Computed values

Crystal & Symmetry & System & expt. & Theory & Result \\
\hline
zinc blende AlP & - & under an applied pressure of 8 GPa & AlP (F-43m) at ambient pressure: smallest direct gap = 3.6 eV (298 K, at zone centre) & PBEsol & theoretical lowest direct bandgap 3.591 eV \\
fcc Ca & Fm-3m & - & - & r²SCAN & dimensionless electron–phonon coupling λ$_{el}$-ph 0.125; electronic mean free path at room temperature 24.57 nm \\
AlBP$_2$ & R3m & [11-20] axis strained uniaxially by -1% & - & LDA & elastic strain energy 0.943 meV atom⁻¹; σ$_{uniaxial}$ (tensile > 0) -1.947 GPa \\
hexagonal Na$_3$Sb & P6$_3$/mmc & - & volume = 29.48 Å³/atom (diffraction) & PET-OMAD-S (machine-learned potential) & volume 29 Å3/atom \\